Computed values

| Compound | Space group | Case | Theory | Remark | Result | expt. |
|---|---|---|---|---|---|---|
| Sn3Se2Te | I4/mmm, No. 139 | -2% biaxial strain in the (100) plane | PET-MAD-S 1.6 (machine-learned potential) | - | average volume per atom 28.5 A^3/atom | - |
| PtCu | P-6m2, No. 187 | - | PBEsol | - | calculated energy gap 0.00 eV | - |
| coesite (SiO2) | C2/c | +2.25% biaxial strain in the (001) plane | r²SCAN | - | average in-plane stress (tensile positive) 4.798 GPa | - |
| B2 TiZn | - | - | MS2 | - | average volume per atom 15.0 A^3/atom | - |
| BaSi2 | P4_332, No. 212 | - | PBE | - | bulk modulus B_0 53 GPa | BaSi2 (Pnma): bulk modulus 27.9 GPa |
| Cu2Ni2O3 | Fddd, No. 70 | - | PBE+U | - | a-axis lattice constant 8.307 Å; b 8.495 Å; c 10.06 Å | - |
| bcc Ag | - | - | PBE | - | density of states N(E) averaged over approximately E_F ± 0.2 eV 0.289 states/eV per atom; ⟨v_F⟩ 13.62 10⁵ m/s | - |
| CuSn4 | Ccce, No. 68 | - | CHGNet 0.3.0 (machine-learned potential) | - | average volume per atom 24.8 A^3/atom | - |
| Mo3Co3C | Fd-3m, No. 227 | - | PBE | - | maximum site-projected spin moment 1.140 Bohr magnetons | - |
| ZnTe | F-43m, No. 216 | +3.6% biaxial strain in the (001) plane, other dimensions held | PBEsol+D3 | - | calculated lowest direct band-gap energy E_dir 0.598 eV | unstrained ZnTe (zincblende, F-43m): band gap 2.3 eV |
| Zn3Ga | Immm, No. 71 | +2% biaxial strain in the (001) plane, other dimensions held | PBE | doubtful | E_strained − E_unstrained 5.217 meV per atom | - |
| LaScO3 | P3m1 | - | PBEsol | - | average volume per atom 13.6 A^3/atom | LaScO3 (Pnma): volume 13.31 Å³/atom (diffraction) |
| Ge2Si5C | Pmm2 | +1.8% shear strain between [010] and [001] | PET-OMat-S (machine-learned potential) | - | E_strained − E_unstrained 1.418 meV per atom; τ 1.377 GPa | - |
| Sb2Se3 | Pnma, No. 62 | -0.75% biaxial strain in the (100) plane | PBE+D3(BJ) | - | average volume per atom 26.1 A^3/atom | unstrained Sb2Se3 (Pnma): volume 27.09 Å³/atom (diffraction) |
| TaWSi2 | Pmmm, No. 47 | at 3 GPa | PBE | - | average volume per atom 14.9 A^3/atom | - |
| NiRhAsBi | P3m1, No. 156 | - | PET-OMat-S (machine-learned potential) | - | bulk modulus B_0 114 GPa | - |
| HfTiO4 | Pc | -1% uniaxial strain along [100] | MACE-MPA-0+D3(BJ) (machine-learned potential) | - | average volume per atom 10.8 A^3/atom | - |
| Na6SbBi | P-6m2, No. 187 | +2% uniaxial strain along [0001] | revPBE | - | E_strained − E_unstrained 1.330 meV per atom; axial stress under uniaxial loading (tensile positive) 0.692 GPa | - |
| YInGeSiO7 | P1, No. 1 | +1% biaxial strain in the (001) plane | PBE | - | E_strained − E_unstrained 1.360 meV per atom; average in-plane stress (tensile positive) 1.836 GPa | - |
| CdSnSTe | R3m, No. 160 | - | PBEsol | - | m_e* 0.16 m₀ | - |
| LaPt2GeGa | Pmm2, No. 25 | - | PBEsol | - | average volume per atom 19.0 A^3/atom | - |
| cuprite Cu2O | - | - | rigid-ion Morse (force field) | - | softest optical mode frequency at q = 0 (negative if unstable) -32.30 1/cm | - |
| W2SSe3 | - | 2D sheet, +3% uniaxial strain in its plane, at right angles to a shortest lattice vector | PW91 | doubtful | electron affinity χ 3.78 eV | - |
| HfZr2TaO8 | P-4m2, No. 115 | -3% biaxial strain in the (100) plane | LAK | doubtful | density of states N(E) averaged over approximately E_F ± 0.4 eV 0.295 states/eV per atom | - |